Within r²SCAN+U+rVV10, LaFe₃O₆ (Pna2₁) is found to have an E_f of -2.23 eV atom⁻¹. Within r²SCAN+U, Sr3Co2RuO9 (C2) is found to have an E_f of -2.04 eV atom⁻¹. Within r²SCAN+rVV10, Zr(CO₃)₂ (P31c) is found to have an E_f of -2.16 eV atom⁻¹. Within r2SCAN, ZnTiN₂ (Pmc2₁) is found to have an E_f of -1.05 eV atom⁻¹. Within r2SCAN, Co₆Ir (I4/mmm) is found to have an E_f of 0.15 eV atom⁻¹. Within r2SCAN, Ta4Ge (I-4) is found to have an E_f of -0.16 eV atom⁻¹. Within r²SCAN+rVV10, In₄BiSb₃ (P2/m) is found to have an E_f of -0.12 eV atom⁻¹. WFeBi₂ (P3m1) was studied in r²SCAN+rVV10, where its E_f equals 0.07 eV atom⁻¹. GeRuO4 (P21212) was studied in r2SCAN, where its E_f equals -1.43 eV atom⁻¹. Within r2SCAN, Fe3Ru3Ag (Pmm2) is found to have an E_f of 0.05 eV atom⁻¹. Within r2SCAN, InVO₄ (Pban) is found to have an E_f of -2.17 eV atom⁻¹. Within r2SCAN, Y₂PaC₂ (P3̄m1) is found to have an E_f of -0.49 eV atom⁻¹. SmAgUO₅ (P2₁/c) was studied in r²SCAN+rVV10, where its E_f equals -2.93 eV atom⁻¹. Y₃MnO₆ (P2₁/c) was studied in r²SCAN+U, where its E_f equals -3.41 eV atom⁻¹. Within r2SCAN, Ni2WAl (P-1) is found to have an E_f of -0.31 eV atom⁻¹. Experiment gives NiO (Fm-3m) a formation enthalpy of -239.7 kJ/mol (298 K, Kubaschewski thermochemical tables). NiO (P6₃/mmc) was studied in r²SCAN+rVV10, where its E_f equals -1.14 eV atom⁻¹.